First-principles data

FeO$_{4}$P in #2, neutral vacancy on the O sublattice (site 3 of 4), 36-atom cell / HSE12 / calculated widest gap near the Fermi level: 3.092 eV / calculated gap between filled and empty levels: 3.092 eV / net spin moment of the cell: 0.000 μB / largest spin moment on one atom: 4.157 μB
Br$_{4}$Cl$_{2}$SeTl$_{2}$ in #87 / HSE06 / calculated widest gap near the Fermi level: 2.433 eV / calculated gap between filled and empty levels: 2.433 eV
w-BN in #186, Ni-for-B substitution, 1 in 36 / HSE06 / calculated widest gap near the Fermi level: 3.203 eV / calculated gap between filled and empty levels: 2.350 eV / net spin moment of the cell: 3 μB / largest spin moment on one atom: 1.720 μB; vs experiment: undoped BN (hexagonal, P63/mmc): band gap = 5.9 eV (direct)
thortveitite (O$_{7}$Sc$_{2}$Si$_{2}$) in #12, Gd-for-Sc substitution, 1 in 8 / MS0 / calculated widest gap near the Fermi level: 4.973 eV / calculated gap between filled and empty levels: 4.973 eV
orthorhombic S$_{2}$Si, Mg-for-Si substitution, 1 in 12 / HSE06+D3(BJ) / calculated widest gap near the Fermi level: 3.129 eV / calculated gap between filled and empty levels: 0.430 eV / net spin moment of the cell: 2 μB / largest spin moment on one atom: 0.246 μB
MgZnO2 in C222 / WC / calculated widest gap near the Fermi level: 2.028 eV / calculated gap between filled and empty levels: 2.028 eV; vs experiment: Mg0.5Zn0.5O (alloy): band gap = 4.5 eV (film)
CdMgS$_{8}$Zn$_{6}$ in #111 / HSE06 / calculated widest gap near the Fermi level: 3.254 eV / calculated gap between filled and empty levels: 3.254 eV
Al$_{4}$Ga$_{3}$P$_{7}$ in #44, Sn-for-Al substitution (site 1 of 2), 1 in 8 / HSE06 / calculated widest gap near the Fermi level: 1.925 eV / calculated gap between filled and empty levels: 0.000 eV
Bi$_{2}$O$_{6}$Sr in #162, vanadium-for-Bi substitution, 1 in 6 / HSE06 / calculated widest gap near the Fermi level: 2.767 eV / calculated gap between filled and empty levels: 2.767 eV; vs experiment: undoped Bi2O6Sr (P-31m): optical gap = 1.93 eV (diffuse reflectance)
wolframite-type MoNiO$_{4}$ in #13, Li-for-Ni substitution, 1 in 4 / WC (remark: not the ground state) / calculated widest gap near the Fermi level: 0.367 eV / calculated gap between filled and empty levels: 0.000 eV; vs experiment: undoped MoNiO4 (P2/c): band gap = 1.7 eV (polycrystal, 295 K, optical reflectance edge)
Ca$_{5}$Ge$_{3}$O$_{11}$ in #2, Si-for-Ge substitution (site 3 of 3), 1 in 6 / DD-r²SCANH / calculated widest gap near the Fermi level: 6.998 eV / calculated gap between filled and empty levels: 6.998 eV
HfS2 in Fd-3m, neutral S vacancy, 24-atom cell / HSE06 / calculated widest gap near the Fermi level: 1.679 eV / calculated gap between filled and empty levels: 0.000 eV; vs experiment: undoped HfS2 (P-3m1): band gap = 1.96 eV
Ga3AlP2As2 in P-4m2, Sn substituting for As, 1 in 8 / HSE06 / calculated widest gap near the Fermi level: 0.875 eV / calculated gap between filled and empty levels: 0.000 eV
orthorhombic Cd$_{2}$O$_{4}$Sn, Cl-for-O substitution (5-fold site), 1 in 16 / r2SCAN / calculated widest gap near the Fermi level: 0.816 eV / calculated gap between filled and empty levels: 0.000 eV
Al$_{2}$As$_{3}$Ga$_{2}$P in #8, Se-for-As substitution (site 4 of 4), 1 in 12 / SCAN / calculated widest gap near the Fermi level: 1.590 eV / calculated gap between filled and empty levels: 0.000 eV
HRbS in #11, neutral vacancy on the H sublattice, 36-atom cell / LDA / calculated widest gap near the Fermi level: 2.683 eV / calculated gap between filled and empty levels: 0.000 eV
In$_{3}$N$_{6}$Sc$_{2}$Y in #25, Cd-for-In substitution (site 1 of 3), 1 in 6 / optB88-vdW / calculated widest gap near the Fermi level: 1.146 eV / calculated gap between filled and empty levels: 0.000 eV
Ga$_{3}$In$_{3}$Se$_{5}$Te in #156, neutral vacancy on the Ga sublattice (site 1 of 3), 48-atom cell / HSE06+D3(BJ) / calculated widest gap near the Fermi level: 0.793 eV / calculated gap between filled and empty levels: 0.000 eV
SrCaZnP2 in Cmc21 / HSE06 / calculated widest gap near the Fermi level: 1.556 eV / calculated gap between filled and empty levels: 1.556 eV
Pt$_{2}$SSe$_{3}$, neutral vacancy on the Se sublattice (site 6 of 6) in a sheet, 36-atom cell / WC / calculated widest gap near the Fermi level: 0.667 eV / calculated gap between filled and empty levels: 0.667 eV
O$_{5}$V$_{2}$ in #14, N-for-O substitution (site 3 of 3), 5% N / r²SCAN0 (remark: doubtful) / calculated widest gap near the Fermi level: 3.460 eV; vs experiment: undoped O5V2 (orthorhombic Pmmn): optical gap = 2.11 eV (powder, 300 K, UV-vis diffuse reflectance)
F$_{5}$Li$_{2}$Mn in #15, neutral vacancy on the F sublattice (next to 2 Li and 1 Mn), 32-atom cell / DD-r²SCANH / calculated widest gap near the Fermi level: 5.754 eV / calculated gap between filled and empty levels: 5.754 eV / net spin moment of the cell: 1 μB / largest spin moment on one atom: 4.648 μB
GaIn$_{6}$P$_{7}$ in #44, neutral interstitial Cu atom, 28-atom cell / HSE06 / calculated widest gap near the Fermi level: 1.246 eV / calculated gap between filled and empty levels: 0.000 eV
scheelite-type ScVO4 in I41/a / MN15 / calculated widest gap near the Fermi level: 6.134 eV / calculated gap between filled and empty levels: 6.134 eV; vs experiment: ScVO4 (I41/amd): optical gap = 3.49 eV (77 K, lowest band of the luminescence excitation spectrum)